Simulation summary

With SevenNet-0 (machine-learned potential), we obtain for ScSn2BiO6 (Amm2, #38) a frequency of the lowest Γ-point optical mode (negative values denote imaginary frequencies) of -99.95 cm-1.
As measured, InS (Pnnm) has a highest zone-centre phonon of 317.6 cm⁻¹ (single crystal, 300 K, Raman scattering). With PBE+D3(BJ), we obtain for InS (indium(II) sulfide) (P63/mmc, #194) (remark: without LO-TO splitting) a highest-frequency Γ mode without LO–TO splitting of 291 cm-1.
Calculations on Sc3SbSe3Te3 (Cm, #8) with SevenNet-l3i5 (machine-learned potential) yield a frequency of the lowest Γ-point optical mode (negative values denote imaginary frequencies) of 40.37 cm-1.
With SevenNet-l3i5 (machine-learned potential), we obtain for MgBa2TeO6 (Fm-3m) a G_VRH of 71.79 GPa, a modulus of elasticity (Hill average) of 175.7 GPa, a C11 of 176.6 GPa, a C12 of 70.55 GPa, a C44 of 87.97 GPa and a VRH Poisson's ratio of 0.224.
Calculations on BaPbSn2O6 (Amm2, #38) (+1% biaxial strain in (001), no Poisson relaxation) with PET-OMAD-S+D3(BJ) (machine-learned potential) yield a total energy per atom referenced to zero strain of 2.986 meV/atom and an average of the two in-plane principal stresses (tension taken as positive) of 3.415 GPa.
Calculations on Mg3CdZn4O8 (Pm, #6) (-2% [001] uniaxial strain) with PBE+D4 yield a me* of 0.20 m_0.
With PBEsol, we obtain for Cd3Zn3S5Se (Pmm2, #25) (at a pressure of 4 GPa) a lattice constant a of 3.632 angstrom, a b of 5.233 angstrom, a c-axis length of 11.04 angstrom, a ρ_calc of 6.117 g/cc, a mean nearest-neighbor separation of 2.520 angstrom and a d_min(Se–first shell) of 2.616 angstrom.
Calculations on InScZnO4 (R3m, #160) (ε = +3% along [1-100], all other strain components zero) with PBEsol (remark: doubtful) yield an orientationally averaged effective hole mass (harmonic average) of 2.157 m_0.
Calculations on InGaSb2 (P3m1) (-2% biaxial strain in the (0001) plane) with PW91 yield a V/N of 31.9 Å³/atom.
Calculations on TiNiSi4 (Amm2, #38) (at a pressure of 8 GPa) with LDA yield a V/N of 12.1 Å³/atom.
Calculations on GaVO4 (gallium orthovanadate) (P-421m, #113) with PBEsol yield a formation energy per atom of -2.10 eV atom⁻¹.
Calculations on W3Nb2 (C2/m, #12) with PET-MAD-S 1.6 (machine-learned potential) yield a G_VRH of 81.73 GPa and a modulus of elasticity (Hill average) of 213.4 GPa.
Calculations on InGaTe2 (P63mc, #186) with PBE+D3(BJ) yield a frequency of the lowest Γ-point optical mode (negative values denote imaginary frequencies) of 18.81 cm-1.
Calculations on Zr3Pb3C4Ge2 (P3m1, #156) with r2SCAN+rVV10 yield a ρ_calc of 7.459 g/cc, a mean nearest-neighbor separation of 2.298 angstrom, a lattice constant a of 3.633 angstrom, a c-axis length of 21.20 angstrom and an average distance from the Zr site to its first coordination shell of 2.193 angstrom.
Calculations on Cu5Co3 (Im-3m, #229) with WC yield a magnetic moment of 0.49 μB/atom.
Calculations on Ba2TiSnO6 (Pmm2) (at 12 GPa) with HSE06 yield a theoretical Eg of 3.73 eV.